DFT results

Crystal; Space group; Case; Method; Remark; Result; experimental value
KAgH2O2; Amm2, No. 38; at 6 GPa; DFT (PBE); -; "lattice parameter along the a axis 3.458 Å; lattice constant b 3.523 Å; c lattice constant 11.62 Å; theoretical density 4.248 g/cm^3; mean nearest-neighbour (NN) spacing 1.474 Å"; -
hexagonal FeTe; -; started as P63/mmc; DFT (LDA); -; "mean density of states in a window of roughly ±0.4 eV centred on E_F 0.992 states/eV per atom; spin polarisation in the vicinity of the Fermi level -20.25 %; largest single-site spin moment (m_max) 1.298 μB"; FeTe (P4/nmm): ordered moment 2.3 μB (for Fe, approximate)
CdTiNSb; P3m1, No. 156; -; DFT (PBE); without LO-TO splitting; top zone-centre optical mode 801 cm-1; -
SbB5N6; Cm, No. 8; on the lattice of AlB5N6; LAK; -; electron band mass 1.09 m₀; -
TaW3Si8; C2/m, No. 12; +1% uniaxial strain along [100]; DFT (PBE); -; "maximum distance from W to its first-shell neighbors 2.688 Å; average strain perpendicular to the loading direction -0.182 %"; -
AlTaCSi; R3m, No. 160; -; WC; -; "mean density of states in a window of roughly ±0.2 eV centred on E_F 0.261 states/eV per atom; avg. Fermi velocity v_F 6.416 10⁵ m/s"; -
AuZn3; P-6m2; -; DFT (PBEsol); without LO-TO splitting; top zone-centre optical mode 216 cm-1; -
PdIrSi; P-62m; -; PET-OMat-S (machine-learned potential); -; softest optical mode frequency at q = 0 (negative if unstable) 51.06 cm-1; -
wurtzite AlSb; P63mc, No. 186; -; DFT (PBEsol); -; softest optical mode frequency at q = 0 (negative if unstable) 44.46 cm-1; -
ordered In0.75Ga0.25Sb0.25As0.75; Pmm2, No. 25; +1% biaxial strain in the (001) plane; DFT (LDA); -; "strain energy 1.393 meV per atom; ⟨σ_∥⟩ (tension positive) 0.780 GPa"; -
L10 NiFe; P4/mmm; -; DFT (LDA); -; magnetization M 1.52 μ_B/atom; Fe0.5Ni0.5 (alloy, Fm-3m): saturation moment per atom 1.65 μB (magnetisation)
hexagonal MoP; -; +1% biaxial strain in the (0001) plane; DFT (PBE); -; cell volume per atom 14.8 Å³ per atom; unstrained MoP (P-6m2): volume 14.35 Å³/atom (diffraction)
VHfPTe2; -; 2D slab; RPBE; -; WF 4.69 eV; -
TaNbO5; P21/m, No. 11; +1.6% biaxial strain in the (001) plane; HSE06@PBE; -; computed minimum direct band gap 4.929 eV; -
CoNiCu2; P4mm, No. 99; -2.4% biaxial strain in the (001) plane; EAM (force field); -; cell volume per atom 11.2 Å³ per atom; -
Sc3AlO6; R3, No. 146; -; SevenNet-l3i5 (machine-learned potential); -; softest optical mode frequency at q = 0 (negative if unstable) 198.9 cm-1; -
AuSbTe2; R3m, No. 160; -1.5% biaxial strain in the (0001) plane; DFT (LDA); -; cell volume per atom 26.0 Å³ per atom; -
Ni2AlSb; Pmn21, No. 31; -; DFT (PBE); -; formation energy -0.32 eV/atom; -
RbNiPO4; Pna21, No. 33; -; DFT (r2SCAN); -; magnetization M 0.29 μ_B/atom; -
Hf4NbN5; I4/mmm, No. 139; -; optB88-vdW; doubtful; mean density of states in a window of roughly ±0.2 eV centred on E_F 0.332 states/eV per atom; -
Y2ScAlO6; P-6m2, No. 187; -; AM05; -; formation energy -3.35 eV/atom; -
LuGa3O6; Cm, No. 8; -1.2% biaxial strain in the (010) plane; DFT (PBE); -; electron band mass 0.27 m₀; -
SnSi2; I4/mmm, No. 139; -0.75% biaxial strain in the (110) plane; DFT (PBE); -; "mean density of states in a window of roughly ±0.2 eV centred on E_F 0.448 states/eV per atom; avg. Fermi velocity v_F 12.92 10⁵ m/s"; -
Ge3Si; R-3m; +3% biaxial strain in the (0001) plane, other dimensions held; DFT (PBEsol); -; computed electronic band gap 0.00 eV; -